Simulation summary

Crystal	Symmetry	Method	Calculated band gap [eV]	experimental value
ZrH	#200	r2SCAN meta-GGA	0.00	-
CsBiF6	#225	HSE06 hybrid DFT	5.77	-
PI4Cl3	#2	HSE06 hybrid DFT	2.01	-
LiTiF4	#88	r2SCAN meta-GGA	1.21	-
zinc-blende CdS	-	HSE06 hybrid DFT	2.14	band gap 2.5 eV (cubic, direct)
PdF4	#43	r2SCAN meta-GGA	1.29	-
ZnPdF6	#148	HSE06 hybrid DFT	3.93	-
Ca2CuFeN2	P42/mcm	HSE06 hybrid DFT	0.28	-
KCu2ClF5	Cc	r²SCAN+rVV10	0.17	-
FeOCl·H2O	#4	r2SCAN meta-GGA	2.13	-
LaPd3Al2	P6/mmm	r2SCAN meta-GGA	0.00	-
Cs2LiAlF6	Fm-3m	r²SCAN0	10.74	-
CaHf(PO4)2	#12	HSE06 hybrid DFT	6.24	-
NaPbF3	#161	HSE06 hybrid DFT	5.73	-
MnFeB2	#11	GGA-PBE	0.00	-
Rb2SbF5	I4mm	HSE06 hybrid DFT	6.22	-
LaSnF7	#59	r2SCAN meta-GGA	5.65	-
MnC3Se	P-3m1	r²SCAN+rVV10	0.00	-
Ti3O	#71	GGA-PBEsol	0.00	-
CuZn	I41/amd	r2SCAN meta-GGA	0.00	CuZn (Pm-3m): band gap 0 eV (metallic, no gap)
CaMgN2	#194	HSE06 hybrid DFT	1.37	-
Cs2GeSe4	#12	HSE06 hybrid DFT	2.63	-
Cs2MgSnTe4	#121	HSE06 hybrid DFT	1.84	-
rhombohedral ZnIn2S4	-	r²SCAN+rVV10	0.56	band gap 2.86 eV (single crystal, optical absorption at room temperature)